monoclinic CuAl(1 1 0) surface (#12), outer planes as cut: Cu/Cu/Al/Cu at depths of 0.0/0.4/0.6/1.0 Å, axes: 12.1 × 4.1 × 6.9 Å by optB88-vdW//rev-vdW-DF2 (remark: not checked against measurements) -> E_vac − EF 4.64 eV
orthorhombic NiSi(0 0 1) surface (#62), outer planes as cut: Si/Si/Ni/Ni at depths of 0.0/0.9/1.5/2.2 Å, axes: 5.2 × 3.4 × 5.6 Å by r2SCAN+rVV10//rev-vdW-DF2 (remark: not checked against measurements) -> E_vac − EF 4.95 eV [measured: NiSi (Pnma): work function 4.82 eV]
cubic Pb(2 2 3) surface (#225), unreconstructed, vicinal to (111) by r2SCAN+rVV10 on rescaled PBEsol geometries (remark: not checked against measurements) -> E_vac − EF 3.87 eV [measured: Pb (Fm-3m): work function 4.14 eV (photoelectric)]
TiN (Fm-3m), (211) surface, 15.5 Å slab, relaxed in the 1×1 cell, cut between atomic planes 0.86 Å apart, with Ti and N outermost on both sides by r2SCAN (remark: r2SCAN probably overstates the clean faces' magnetism) -> E_vac − EF 4.05 eV [measured: TiN (Fm-3m): work function 3.9 eV (device electrode)]
Cu(100) with In in a quarter of its top layer by PBEsol (remark: the added element's arrangement is assumed) -> E_vac − EF 4.47 eV
tetragonal MoSi2(2 1 3) surface (#139), axes: 3.2 × 3.2 × 7.9 Å by RPBE//rev-vdW-DF2 (remark: not checked against measurements) -> E_vac − EF 4.07 eV [measured: MoSi2 (I4/mmm): work function 4.73 eV]
Rh2Si (Pnma), (101) surface, outer planes as cut: Rh/Rh/Rh/Si at depths of 0.0/0.2/0.4/0.7 Å, number 2 by rising energy of 2 such terminations, which differ deeper down, axes: 5.5 × 3.9 × 7.4 Å by r2SCAN+rVV10//rev-vdW-DF2 (remark: not checked against measurements) -> E_vac − EF 4.76 eV
orthorhombic RhSi(1 1 0) surface (#62), outer planes as cut: Rh2/Si/Si/Rh2 at depths of 0.0/0.5/0.9/1.4 Å, axes: 5.6 × 3.1 × 6.4 Å by r2SCAN+rVV10//rev-vdW-DF2 (remark: not checked against measurements) -> E_vac − EF 4.54 eV
pseudomorphic monolayer of Pt on Ir(111) by RPBE (remark: the added element's arrangement is assumed) -> E_vac − EF 5.33 eV
orthorhombic IrSi(0 1 1) surface (#62), outer planes as cut: Ir2/Si2/Si2/Ir2 at depths of 0.0/0.8/1.9/2.7 Å, axes: 5.6 × 3.3 × 6.3 Å by rev-vdW-DF2 (remark: not checked against measurements) -> E_vac − EF 4.94 eV [measured: IrSi (Pnma): work function 5.08 eV (photoemission in UHV)]
orthorhombic PtSi(1 1 1) surface (#62), outer planes as cut: Si/Pt/Si/Si at depths of 0.0/0.3/0.4/0.5 Å, axes: 5.7 × 3.6 × 6.0 Å by r2SCAN+rVV10//rev-vdW-DF2 (remark: not checked against measurements) -> E_vac − EF 4.96 eV [measured: PtSi (Pnma): work function 4.97 eV]
Mo (Im-3m), (501) surface, unreconstructed, vicinal to (100) by r2SCAN+rVV10 on rescaled PBEsol geometries (remark: not checked against measurements) -> E_vac − EF 3.91 eV [measured: Mo (bcc, Im-3m): work function 4.6 eV]
(2×2)-O/Ru(0001) (0.25 ML, hcp hollow) by r2SCAN on r2SCAN+rVV10 geometries -> E_vac − EF 5.21 eV
cubic PtAl2(1 0 0) surface (#225), outer planes as cut: Al2/Pt/Al2/Pt at depths of 0.0/1.5/3.0/4.4 Å by rev-vdW-DF2 (remark: not checked against measurements) -> E_vac − EF 4.13 eV
cubic CoSi(3 1 0) surface (#198), outer planes as cut: Si/Co/Co/Si at depths of 0.0/0.1/0.2/0.3 Å by RPBE//rev-vdW-DF2 (remark: not checked against measurements) -> E_vac − EF 4.62 eV [measured: CoSi (P213): work function 4.87 eV (polycrystal)]
Ni2Si (Pnma), (101) surface, outer planes as cut: Si/Ni/Ni/Ni at depths of 0.0/0.2/0.3/0.7 Å, axes: 5.0 × 3.7 × 7.0 Å by rev-vdW-DF2 (remark: not checked against measurements) -> E_vac − EF 4.92 eV [measured: Ni2Si (Pnma): work function 4.94 eV]